Computed values

C2N2 in Pbca | HSE06+D3 (remark: doubtful: two programs disagree under rVV10) | cell parameter a: 6.105 Å
Al4NP3 in Amm2 | r2SCAN meta-GGA | cell parameter a: 3.669 Å | b lattice parameter: 7.378 Å | lattice parameter c: 10.37 Å | ρ_calc: 2.543 g cm⁻³ | average nearest-neighbour interatomic distance: 2.143 Å | min. Al–1NN distance: 1.971 Å
cubic SnAuAg in F-43m | r2SCAN meta-GGA | cell parameter a: 6.448 Å | ρ_calc: 10.49 g cm⁻³ | average nearest-neighbour interatomic distance: 2.792 Å
rhombohedral TiSiC2 in R3m, +1% [0001] uniaxial strain | r2SCAN meta-GGA | cell parameter a: 3.177 Å | lattice parameter c: 16.19 Å | ρ_calc: 3.519 g cm⁻³ | average nearest-neighbour interatomic distance: 1.937 Å | min. C–1NN distance: 1.910 Å | longest C bond length in the first coordination shell: 2.100 Å
chalcopyrite AlAgSe2 in I-42d, external pressure of 1 GPa | r2SCAN meta-GGA | cell parameter a: 5.975 Å | lattice parameter c: 10.85 Å | ρ_calc: 5.019 g cm⁻³ | average nearest-neighbour interatomic distance: 2.452 Å | min. Se–1NN distance: 2.387 Å | longest Se bond length in the first coordination shell: 2.647 Å; vs experimental value: AlAgSe2 (I-42d) at ambient pressure: a = 5.974 Å (powder X-ray diffraction); AlAgSe2 (chalcopyrite, I-42d) at ambient pressure: density 5.07 g/cm³ (X-ray)
rhombohedral SnBaK2I6 in R3, +0.8% [11-20] uniaxial strain | HSE06 hybrid DFT | cell parameter a: 8.719 Å | lattice parameter c: 22.52 Å | ρ_calc: 3.660 g cm⁻³ | average nearest-neighbour interatomic distance: 3.292 Å | min. Ba–1NN distance: 3.428 Å | longest Ba bond length in the first coordination shell: 3.473 Å
tetragonal RhTi2 in I4/mmm, -3.6% (001) biaxial strain | r2SCAN meta-GGA | cell parameter a: 2.940 Å | lattice parameter c: 10.22 Å | ρ_calc: 7.470 g cm⁻³ | average nearest-neighbour interatomic distance: 2.652 Å | min. Rh–1NN distance: 2.652 Å | longest Rh bond length in the first coordination shell: 2.652 Å; vs experimental value: unstrained RhTi2 (MoSi2 type, I4/mmm): a = 3.06, c = 9.81 Å (alloy with 30 at.% Rh); unstrained RhTi2 (phase not stated): density 6.76 g/cm³
Ti2Pt2NiCuAl2 in P-4m2, -2% uniaxial strain along [001] | DFT (PBEsol) | cell parameter a: 4.332 Å | lattice parameter c: 5.933 Å | ρ_calc: 9.874 g cm⁻³ | average nearest-neighbour interatomic distance: 2.616 Å | min. Ni–1NN distance: 2.607 Å | longest Ni bond length in the first coordination shell: 2.625 Å
orthorhombic In6PSb5 in C222, external pressure of 1.5 GPa | r2SCAN meta-GGA | cell parameter a: 6.382 Å | b lattice parameter: 19.12 Å | lattice parameter c: 6.385 Å | ρ_calc: 5.664 g cm⁻³ | average nearest-neighbour interatomic distance: 2.707 Å | min. In–1NN distance: 2.586 Å
NiB in Cmcm, -1.5% uniaxial strain along [010] | r2SCAN meta-GGA | cell parameter a: 2.941 Å | b lattice parameter: 7.198 Å | lattice parameter c: 2.970 Å | ρ_calc: 7.344 g cm⁻³ | average nearest-neighbour interatomic distance: 1.916 Å | min. B–1NN distance: 1.778 Å; vs experimental value: NiB (oC8, Cmcm): a = 2.93 Å (on the paper's own axes); unstrained NiB (CrB type, Cmcm): density 7.13 g/cm³
In2GaTe2Se in P-3m1, +1.5% biaxial strain in the (11-20) plane | r2SCAN meta-GGA | cell parameter a: 4.268 Å | lattice parameter c: 10.53 Å | ρ_calc: 6.429 g cm⁻³ | average nearest-neighbour interatomic distance: 2.971 Å | min. In–1NN distance: 2.957 Å | longest In bond length in the first coordination shell: 3.072 Å
orthorhombic TiAuAgLi2S4 in I222 | r2SCAN meta-GGA | cell parameter a: 5.818 Å | b lattice parameter: 5.961 Å | lattice parameter c: 10.80 Å | ρ_calc: 4.386 g cm⁻³ | average nearest-neighbour interatomic distance: 2.392 Å
tetragonal Ga2Ti6C in P4/mmm, -1% [001] uniaxial strain | r2SCAN meta-GGA | cell parameter a: 4.139 Å | lattice parameter c: 7.899 Å | ρ_calc: 5.384 g cm⁻³ | average nearest-neighbour interatomic distance: 2.407 Å | min. C–1NN distance: 2.069 Å | longest C bond length in the first coordination shell: 2.102 Å
rhombohedral Al4C3, +2% (10-10) biaxial strain | r2SCAN meta-GGA | cell parameter a: 3.328 Å | lattice parameter c: 25.42 Å | ρ_calc: 2.900 g cm⁻³ | average nearest-neighbour interatomic distance: 1.977 Å | min. Al–1NN distance: 1.943 Å | longest Al bond length in the first coordination shell: 2.206 Å; vs experimental value: unstrained Al4C3 (D71, R-3m): density 2.95 g/cm³; unstrained Al4C3 (D7_1, R-3m): a = 3.32, c = 24.95 Å
monoclinic N in C2/c, external pressure of 6 GPa | rVV10 | cell parameter a: 5.426 Å | b lattice parameter: 3.390 Å | lattice parameter c: 6.254 Å | ρ_calc: 1.745 g cm⁻³ | average nearest-neighbour interatomic distance: 1.102 Å | min. N–1NN distance: 1.102 Å; vs experimental value: N2 (face-centred cubic, Pa-3) at ambient pressure: density 1.026 g/cm³ (single crystal)
trigonal MoNbSSe3 in P3m1 | r2SCAN+D3(BJ) | cell parameter a: 3.344 Å | lattice parameter c: 12.75 Å | ρ_calc: 6.159 g cm⁻³ | average nearest-neighbour interatomic distance: 2.522 Å
La2PbTiO6 in R-3 | HSE06 hybrid DFT | cell parameter a: 6.075 Å | lattice parameter c: 14.05 Å | ρ_calc: 6.978 g cm⁻³ | average nearest-neighbour interatomic distance: 2.104 Å
rhombohedral ordered Sc0.2In0.6Ga0.2N in R3m, -0.75% (0001) biaxial strain | HSE06 hybrid DFT | cell parameter a: 3.417 Å | lattice parameter c: 42.34 Å | ρ_calc: 6.157 g cm⁻³ | average nearest-neighbour interatomic distance: 2.066 Å | min. In–1NN distance: 2.123 Å | longest In bond length in the first coordination shell: 2.170 Å
monoclinic ordered Ta0.5Nb0.5Si2 in Cm | r2SCAN meta-GGA | cell parameter a: 9.428 Å | b lattice parameter: 2.787 Å | lattice parameter c: 8.208 Å | ρ_calc: 6.579 g cm⁻³ | average nearest-neighbour interatomic distance: 2.577 Å | β (conventional cell): 115.3 °
B7NP6 in I-4m2 | r2SCAN meta-GGA | cell parameter a: 3.132 Å | lattice parameter c: 30.86 Å | ρ_calc: 3.021 g cm⁻³ | average nearest-neighbour interatomic distance: 1.906 Å
rutile SnO2 in P42/mnm | r2SCAN meta-GGA | cell parameter a: 4.760 Å | lattice parameter c: 3.201 Å | ρ_calc: 6.902 g cm⁻³ | average nearest-neighbour interatomic distance: 2.059 Å | average bond length from Sn to its 6 closest atoms: 2.064 Å; vs experimental value: a = 4.74, c = 3.187 Å (powder, room-temperature XRD), density 6.85 g/cm³ (tetragonal, 298 K)
monoclinic Ca4PBiBr2 in P2/m | HSE06 hybrid DFT | cell parameter a: 7.604 Å | b lattice parameter: 4.416 Å | lattice parameter c: 7.734 Å | ρ_calc: 3.818 g cm⁻³ | average nearest-neighbour interatomic distance: 2.996 Å | β (conventional cell): 110.3 °
monoclinic SnTiSr2O6 in C2/m | HSE06 hybrid DFT | cell parameter a: 9.702 Å | b lattice parameter: 5.608 Å | lattice parameter c: 5.634 Å | ρ_calc: 5.821 g cm⁻³ | average nearest-neighbour interatomic distance: 2.079 Å | β (conventional cell): 125.4 °
h-MgO, +1.5% (11-20) biaxial strain | r2SCAN meta-GGA | cell parameter a: 3.505 Å | lattice parameter c: 4.237 Å | ρ_calc: 3.016 g cm⁻³ | average nearest-neighbour interatomic distance: 2.007 Å | min. O–1NN distance: 2.007 Å | longest O bond length in the first coordination shell: 2.119 Å; vs experimental value: unstrained MgO (magnesia, Fm-3m): density 3.58 g/cm³
rhombohedral AlZnPSe in R3m | r2SCAN meta-GGA | cell parameter a: 3.921 Å | lattice parameter c: 19.33 Å | ρ_calc: 3.917 g cm⁻³ | average nearest-neighbour interatomic distance: 2.369 Å | min. Zn–1NN distance: 2.332 Å | longest Zn bond length in the first coordination shell: 2.460 Å
MoFe4 in Fmmm | r2SCAN meta-GGA (remark: doubtful) | cell parameter a: 4.108 Å | b lattice parameter: 4.109 Å | lattice parameter c: 14.67 Å | ρ_calc: 8.564 g cm⁻³ | average nearest-neighbour interatomic distance: 2.501 Å | average bond length from Mo to its 14 closest atoms: 2.730 Å
tetragonal SrSeO4 in I41/a, -0.75% (001) biaxial strain | r2SCAN meta-GGA | cell parameter a: 5.198 Å | lattice parameter c: 12.26 Å | ρ_calc: 4.623 g cm⁻³ | average nearest-neighbour interatomic distance: 1.802 Å | min. Se–1NN distance: 1.646 Å | longest Se bond length in the first coordination shell: 1.646 Å; vs experimental value: unstrained SrSeO4 (P21/c): density 4.25 g/cm³
tetragonal Al5ScN6 in P-4m2, -0.8% (110) biaxial strain | r2SCAN meta-GGA | cell parameter a: 3.144 Å | lattice parameter c: 13.30 Å | ρ_calc: 3.332 g cm⁻³ | average nearest-neighbour interatomic distance: 1.912 Å | min. Al–1NN distance: 1.896 Å | longest Al bond length in the first coordination shell: 1.901 Å
trigonal ordered In0.125Ga0.875Se0.75S0.25 in P3m1 | r2SCAN+D3(BJ) | cell parameter a: 3.742 Å | lattice parameter c: 32.12 Å | ρ_calc: 4.864 g cm⁻³ | average nearest-neighbour interatomic distance: 2.445 Å | min. Ga–1NN distance: 2.376 Å | longest Ga bond length in the first coordination shell: 2.606 Å
tetragonal ordered In0.5Al0.5Sb in P-4m2, -1% (001) biaxial strain | r2SCAN meta-GGA | cell parameter a: 4.454 Å | lattice parameter c: 6.432 Å | ρ_calc: 5.015 g cm⁻³ | average nearest-neighbour interatomic distance: 2.717 Å | min. Al–1NN distance: 2.686 Å | longest Al bond length in the first coordination shell: 2.686 Å
orthorhombic ordered AlP0.5Sb0.5 in Pmc21 | r2SCAN meta-GGA | cell parameter a: 4.100 Å | b lattice parameter: 7.117 Å | lattice parameter c: 6.754 Å | ρ_calc: 3.483 g cm⁻³ | average nearest-neighbour interatomic distance: 2.453 Å
rhombohedral InRb2SbI6 in R3, external pressure of 1 GPa | r2SCAN meta-GGA | cell parameter a: 8.698 Å | lattice parameter c: 20.13 Å | ρ_calc: 4.416 g cm⁻³ | average nearest-neighbour interatomic distance: 3.160 Å | mean distance between the antimony site and the 6 closest atoms: 3.012 Å